Calculated properties

r²SCAN+rVV10 gives Na5Sn2Bi (space group P4/mmm) a magnetic moment per atom of 0.00 Bohr magnetons per atom.
r²SCAN gives LiNbCoGa (space group F-43m) an E_f of -0.31 eV/atom.
HSE06 predicts that Hf2SnO6 (space group Pbcn) has a computed band-gap energy of 5.22 eV.
r²SCAN gives antifluorite lithium sulphide (space group Fm-3m) a shear modulus μ of 35 GPa and an elastic modulus (E) of 83 GPa.
PBEsol, with HSE06's band energies gives magnesium tin nitride (MgSnN2) (space group R-3m) (carriers: electrons) a relative contribution of acoustic phonons to the resistivity for conduction electrons, to the nearest 5 per cent of 5 % and an electron density-of-states effective mass (HSE06) of 0.20 mₑ.
HSE06 gives YZnAsO (space group R-3m) a HSE06 Fermi surface complexity factor for electrons of 1.1, a minimum eigenvalue of the electron effective mass tensor at the HSE06 level of 0.27 mₑ, a HSE06 electron effective mass along the heaviest direction of 0.50 mₑ, a minimum vertical separation between the two lowest conduction bands near the CBM (HSE06) of 0.69 eV, an assured electron complexity factor (HSE06) of 1 and an assured m*_DOS,e (HSE06) of 0.38 mₑ.
r²SCAN+rVV10 predicts that the (310) surface of Cd2InAsS2 (space group Cmc21) has an E_surf of 0.53 J m⁻².
isotropic Eliashberg theory in r²SCAN predicts that Zr3Nb4Zn2 (space group I4/mmm) (spin-orbit: if heavy) has a superconducting critical temperature T_c from the isotropic Eliashberg equations of 7.8 K.
Boltzmann equation in PET-MAD, on a structure that the potential relaxed and DFT didn't gives lithium metaaluminate (LiAlO2) (space group R-3m) (temperature: 300) a κ_C/(κ_P + κ_C) at room temperature (phonon BTE, ML potential) of 1.86 %, a four-phonon scattering rate normalized to the total rate for heat-carrying phonons at room temperature (BTE with MLP force constants) of 14.2 %, a Λ_50 at room temperature (phonon BTE, MLIP) of 15.3 nm, an a-axis lattice thermal conductivity at room temperature (BTE, machine-learned potential) of 29.97 W/(m K), a κ_L along b at room temperature (BTE, MLIP) of 29.97 W/(m K) and a κ_L along c at room temperature (MLIP-BTE) of 10.53 W/(m K). When LiAlO2 (P41212) is measured, the thermal conductivity is 13.5 W/(m K) (300 K, experimental value quoted from Ortiz et al.).
rev-vdW-DF2 gives AgBr2 (space group P4/nmm) a volumetric mass density of 5.63 g/cc, an E_hull (compound itself excluded from the hull) of 114 meV/atom and a D(E_F) of 0.34 per eV per atom.
r²SCAN gives the (100) facet of AgGeSbO5 (space group Pna2_1) an E_surf of 0.99 J m⁻².
r²SCAN gives HfIr6InB (space group F-43m) a compression modulus of 285 GPa.
r²SCAN+rVV10 gives ZnAl2As2Te (space group Cmc2_1) a computed E_g^dir of 2.02 eV.
r²SCAN+rVV10 gives Nb2SiTe4 (space group P2_1/c) an E_f of -0.56 eV/atom.
r²SCAN predicts that ScTi6Sn4 (space group R-3m) (remark: the magnetic order is undecided) has a magnetic moment per atom of 0.58 Bohr magnetons per atom.
r²SCAN gives Ba6ZrO8 (space group Fm-3m) an E_f of -2.99 eV/atom.
r²SCAN+U gives TiVO4 (space group Cm) a computed band-gap energy of 0.95 eV.
r²SCAN+rVV10 predicts that the (100) facet of Cs2TlAs3P4 (space group Pnma) has an E_surf of 0.29 J m⁻².
r²SCAN predicts that MnTiO4 (space group Cmmm) has a shear modulus μ of 125 GPa and an elastic modulus (E) of 319 GPa.
DD-r²SCANH with spin-orbit coupling predicts that Rb2SnCl2F2 (space group Pnma) has a computed band-gap energy of 6.43 eV.
derived from AMSET without the carriers' screening of phonons (r²SCAN's bands fitted to HSE06's, with spin-orbit coupling), and from the phonons' Boltzmann equation (r²SCAN+rVV10) predicts that tellurobismuthite (bismuth(III) telluride) (temperature: 300) has a peak p-type ZT at 600 K with the lattice thermal conductivity scaled from 300 K of 0.66.
r²SCAN gives Cd3InAsSe2S (space group Pmm2) a volume per atom of 27.9 Å^3/atom.
strained cells' levels (r²SCAN, without spin-orbit coupling) gives ordered Mg0.2Cd0.8Te (space group I-4m2) a CBM deformation potential E_def of 4.7 eV.
r²SCAN gives Zr3O (space group R-3c) an E_f of -1.52 eV/atom.
r²SCAN gives the (100) facet of ScNiAs (space group F-43m) (spin polarization neglected) (remark: may be polar) an E_surf of 1.65 J m⁻².
HSE06, on the structure from r²SCAN+rVV10, of the electrons alone, at long wavelengths predicts that In2Te5(I) (space group Cc) has a Δn (HSE06) of 0.827 and a HSE06 refractive index of 3.359.
r²SCAN predicts that ordered Zr0.2Ti0.8C (space group I4/m) has a shear modulus μ of 180 GPa and an elastic modulus (E) of 435 GPa.
r²SCAN+U predicts that quadruple perovskite CCTO has a shear modulus μ of 124 GPa and an elastic modulus (E) of 314 GPa. Experimentally, it has a Young's modulus of 256 GPa (powder, instrumented indentation).
r²SCAN predicts that ordered CdSiAs0.5P1.5 (space group C2) has an a-axis lattice thermal conductivity at room temperature (r2SCAN, phonon BTE) of 9.93 W/(m K), a lattice thermal conductivity along the b axis at room temperature (BTE, r2SCAN) of 10.00 W/(m K), a κ_ph ∥ c (300 K, BTE, r2SCAN) of 10.54 W/(m K), a MFP below which phonons contribute 50% of κ_lat at room temperature (r²SCAN, BTE) of 368.2 nm, a lattice contribution to the thermal conductivity at room temperature (directional average, single isotope per element, r2SCAN + BTE) of 10.29 W/(m K) and a four-phonon scattering rate of heat-carrying phonons normalized to their total rate at room temperature (Boltzmann equation, r2SCAN functional) of 9.0 %.
r²SCAN+rVV10 predicts that Al2PSe (space group P-3m1) has a volume per atom of 22.9 Å^3/atom.
r²SCAN gives BeCdGe2As4 (space group I-4) an a-axis lattice thermal conductivity at room temperature (r2SCAN, phonon BTE) of 15.13 W/(m K), a lattice thermal conductivity along the b axis at room temperature (BTE, r2SCAN) of 15.13 W/(m K), a κ_ph ∥ c (300 K, BTE, r2SCAN) of 12.00 W/(m K), a MFP below which phonons contribute 50% of κ_lat at room temperature (r²SCAN, BTE) of 281.8 nm, a lattice contribution to the thermal conductivity at room temperature (directional average, single isotope per element, r2SCAN + BTE) of 14.62 W/(m K) and a four-phonon scattering rate of heat-carrying phonons normalized to their total rate at room temperature (Boltzmann equation, r2SCAN functional) of 10.5 %.
r²SCAN+rVV10 gives NH3OF4 (space group P1) a volumetric mass density of 1.88 g/cc, an E_hull (compound itself excluded from the hull) of -10 meV/atom and a cohesive energy E_c of 3.32 eV/atom.